Simulation summary

Crystal	Space group	Case	lab value	Method	Remark	Atomic volume [Å³/atom]
Bi1 Ge2 S8 Sb3	No. 8	-	-	rev-vdW-DF2	-	23.6
cubic CsGeI3	Pm-3m	-	CsGeI3 (R3m): volume 42.79 Å³/atom (293 K, diffraction)	CHGNet 0.3.0 (machine-learned potential)	-	43.6
fcc Cu	-	-	volume 11.81 Å³/atom (diffraction)	GGA-PBEsol	-	11.2
Cd1 La4 Ni1	No. 216	-	-	GGA-PBE	-	29.8
Cr3RuAs4	P2/m	-	-	PET-OMat-S (machine-learned potential)	-	16.2
Mo3 Nb1 S4 Se4	No. 156	+4.5% equibiaxial strain in (0001)	-	GFN1-xTB (tight binding)	doubtful: it relaxed to a cell whose proportions differ from the given one's by over 8%	19.7
Ag2 Cu1 Sn1	No. 11	-2.25% equibiaxial strain in (010)	-	r²SCAN	-	17.0
ThCr2Si2-type LaPd2As2	-	+2% equibiaxial strain in (001)	-	PET-OMAD-S (machine-learned potential)	-	19.5
ZrGeO4	I-4m2	-	ZrGeO4 (I41/a): volume 10.41 Å³/atom (diffraction)	MACE-MPA-0 (machine-learned potential)	-	13.0
ordered Cd0.5Mg0.5S0.5Se0.5	No. 156	-	-	PET-OMat-S (machine-learned potential)	-	26.4
ordered Cd0.25Zn0.75O	No. 8	+2% equibiaxial strain in (100)	-	GGA-PBEsol	-	13.1
N2 Pb1 Ti1	No. 187	-	-	GGA-PBE	-	15.5
Ge1 Mo1 Si1 Zr1	No. 47	at a pressure of 12 GPa	-	r²SCAN	-	15.4
ordered GaP0.75As0.25	No. 8	+3% uniaxial strain parallel to [010]	-	GGA-PBE	-	21.9
Pt1 Si1 Zr1	No. 93	-	Pt1 Si1 Zr1 (Pnma): volume 16.17 Å³/atom (295 K, diffraction)	SevenNet-0 (machine-learned potential)	-	19.4
hexagonal close-packed Cd	-	+2% equibiaxial strain in (0001)	unstrained Cd (P63/mmc): volume 21.59 Å³/atom (diffraction)	DFT-LDA	-	20.2
Na2 O6 Ti1 W1	No. 146	-1% uniaxial strain parallel to [11-20]	-	GGA-PBE	-	11.6
gaspéite (NiCO3)	-	+1% equibiaxial strain in (0001)	unstrained NiCO3 (R-3c): volume 9.05 Å³/atom (diffraction)	GGA-PBE	-	9.3
B2 LiAu	-	-	-	GGA-PBEsol	doubtful	14.3
Hg	No. 194	-	Hg (P21/c): volume 45.13 Å³/atom (diffraction)	GGA-PBE	doubtful: it relaxed to a cell whose proportions differ from the given one's by over 8%	31.5
L12 Fe3Ga	-	-1.6% uniaxial strain parallel to [001]	unstrained Fe3Ga (Pm-3m): volume 12.67 Å³/atom (diffraction)	DFT-LDA	-	11.3
ordered InP0.25As0.75	No. 215	+1.6% uniaxial strain parallel to [111]	-	PET-OMAD-S (machine-learned potential)	-	27.8
rhombohedral GeTe	-	at a pressure of 1 GPa	GeTe (Fm-3m) at ambient pressure: volume 27.27 Å³/atom (diffraction)	GGA-PBE	-	27.1
Hf1 O2	No. 137	-	Hf1 O2 (P21/c): volume 11.53 Å³/atom (diffraction)	PET-OMAD-S (machine-learned potential)	-	10.9